Computed values

Q: What does PBE give for the (110) surface of W [Im-3m] (6.8 Å film)?
A: The mean density of states in a window of roughly ±0.2 eV centred on EF is 0.906 states/eV per atom.

Task: estimate the LDA result for Sn₃STe₂(10-10) [No. 164] (11.2 Å film).
Answer: work function Φ 4.57 eV

Q: What does PET-OMat-S (machine-learned potential) give for ZrTi₂N₃ [No. 12]?
A: The ΔEf is -1.75 eV atom⁻¹.

Task: estimate the PBEsol result for Cd₂ZnS₂Se(100) [No. 44] (8.1 Å film).
Answer: mean nearest-neighbour distance 2.375 angstrom, film thickness measured between the outermost atomic centers 6.548 angstrom and minimum interatomic distance 2.248 angstrom

Task: estimate the PBEsol result for Si₂GeC [No. 8].
Answer: unit cell dimension a 12.60 angstrom, b-axis lattice constant 3.451 angstrom, unit-cell parameter c 6.121 angstrom, density ρ 3.884 g/cm^3, mean nearest-neighbour distance 2.039 angstrom and conventional unit cell angle β 115.2 degrees

Q: What does PBEsol give for the (010) surface of NaBS2 [P21/c] (8.2 Å film)?
A: The mean nearest-neighbour distance is 1.989 angstrom, the film thickness measured between the outermost atomic centers is 8.724 angstrom and the minimum interatomic distance is 1.640 angstrom.

Task: estimate the LDA result for a 2D slab of TaS₂ [No. 166] (5 layers).
Answer: work function Φ 5.35 eV
When TaS2 (P63/mmc) is measured, the work function is 5.6 eV.

Task: estimate the PBE+D3(BJ) result for a 2D slab of Ga₂SeS [No. 156] (1 layer) (remark: doubtful).
Answer: electron affinity (EA) 3.97 eV